DFT (PBEsol) gives the Co1 Ge1 U1(0 1 0) surface [Pnma] (film 8.7 angstroms in thickness) a calculated band gap E_g of 0.00 eV. Experiment gives bulk Co1 Ge1 U1 (Pnma) a band gap of 0 eV (a metal, no gap). hybrid DFT (HSE06) predicts that the Mn3 Pt1(1 1 1) surface [Pm-3m] (film 4.1 angstroms in thickness) has a calculated band gap E_g of 0.00 eV. In the lab, bulk Mn3 Pt1 (cubic L1_2, Pm-3m) shows a band gap of 0 eV (metallic, no gap). hybrid DFT (HSE06) gives the Cr1 Hf2 In1(1 1 0) surface [P4/mmm] (film 9.2 angstroms in thickness) a calculated band gap E_g of 0.00 eV. hybrid DFT (HSE06) predicts that the Al1 Ca1 Ga3(1 0 0) surface [I4mm] (film 13.0 angstroms in thickness) has a calculated band gap E_g of 0.00 eV. DFT-LDA predicts that the Ge2 Hf2 Ti1(1 0 1) surface [P4/mbm] (film 9.8 angstroms in thickness) has a calculated band gap E_g of 0.00 eV. GLLB-SC predicts that As1 Ga2 P1 [Pca21] has a calculated band gap E_g of 0.29 eV. Experiment gives GaP0.5As0.5 (alloy, F-43m) a band gap of 2.05 eV. r2SCANh gives Hg3 S2 Se2 Te2 Zn3 [Cm] a calculated band gap E_g of 0.87 eV. MS2 gives Al3 As2 Ga1 P2 [Pm] a calculated band gap E_g of 1.78 eV. MS-B86bl predicts that the Ir3 Ni1(11-20) surface [P-6m2] (film 8.1 angstroms in thickness) has a calculated band gap E_g of 0.00 eV. hybrid DFT (HSE06) gives Ta4Ru5Co [C2/m] a calculated band gap E_g of 0.00 eV. hybrid DFT (HSE06) predicts that VFeMo6B8 [Cm] has a calculated band gap E_g of 0.00 eV. DFT (r2SCAN) gives Mo2 Ru1 V3 [P4/mmm] a calculated band gap E_g of 0.00 eV. r2SCAN+D3(BJ) gives a sheet of TaPtSe2Te2 [Pm] (2 layers) a calculated band gap E_g of 0.00 eV. DFT (PBEsol) predicts that the (001) surface of Al2VO5 [Cmcm] (4.8 Å film) has a calculated band gap E_g of 0.00 eV. hybrid DFT (HSE06) gives the Al1 Cu3 Ni4(1 0 0) surface [I4/mmm] (film 7.2 angstroms in thickness) a calculated band gap E_g of 0.00 eV. HISS gives the famatinite-type InGa3N4(1 0 0) surface (film 9.3 angstroms in thickness) a calculated band gap E_g of 2.04 eV. In experiments on In0.25Ga0.75N (alloy, wurtzite, P63mc), the band gap is 2.71 eV (film, spectroscopic ellipsometry). vdW-DF2 gives the Fe1 I1 Na1 O6(11-20) surface [P312] (film 10.0 angstroms in thickness) a calculated band gap E_g of 0.23 eV. hybrid DFT (HSE06) predicts that the F3 In2(0 1 0) surface [C2/m] (film 8.6 angstroms in thickness) has a calculated band gap E_g of 2.08 eV. hybrid DFT (HSE06) gives the Au1 In1(10-10) surface [P63/mmc] (film 14.9 angstroms in thickness) a calculated band gap E_g of 0.00 eV. Experimentally, bulk Au1 In1 (phase not stated) has a band gap of 0 eV (a metal, no gap). vdW-DF3-opt1 gives the H1 I2 K1(1 0 0) surface [I4/mcm] (film 3.9 angstroms in thickness) a calculated band gap E_g of 3.98 eV. HISS+SOC predicts that the Bi2 Hg1 Sn1(1 1 0) surface [Fm-3m] (film 10.8 angstroms in thickness) has a calculated band gap E_g of 0.00 eV. hybrid DFT (HSE06) gives the Ag1 Al3 Ga2(0 1 0) surface [C2/m] (film 13.0 angstroms in thickness) a calculated band gap E_g of 0.00 eV. hybrid DFT (HSE06) predicts that Al1 Bi1 Pt2 Zr2 [I-42d] has a calculated band gap E_g of 1.29 eV. hybrid DFT (HSE06) gives Al2 S1 Se2 [P1] a calculated band gap E_g of 2.82 eV. hybrid DFT (HSE06) gives the Fe5 O8(1 0 0) surface [C2/m] (film 9.5 angstroms in thickness) (remark: doubtful: the run may have ended in a false, metastable or unconverged electronic or spin state) a calculated band gap E_g of 1.22 eV. hybrid DFT (HSE06) gives the In1 Se4 Sn2(1 1 0) surface [I-42d] (film 10.4 angstroms in thickness) a calculated band gap E_g of 0.00 eV. B3LYP gives Hf2 Pt1 Se4 Te2 [Cm] a calculated band gap E_g of 1.12 eV. HSEsol gives the Br2 Cl4 Cs2 Sn1(1 0 0) surface [I4/mmm] (film 7.5 angstroms in thickness) a calculated band gap E_g of 3.73 eV. PBEsol+D3(BJ)-ATM+SOC gives a 2D sheet of O6 Sb2 U1 [C2/m] (2-layer stack) a calculated band gap E_g of 1.49 eV. hybrid DFT (HSE06) predicts that Cu6 Zn1 [R-3] has a calculated band gap E_g of 0.00 eV. SG4 predicts that a (110) film of PdCu4Zn5 (about 8 Å thick, with Cd for the outermost Zn) has a calculated band gap E_g of 0.00 eV. HISS gives B2 Co1 Fe2 Pt1 [Fmm2] a calculated band gap E_g of 0.00 eV.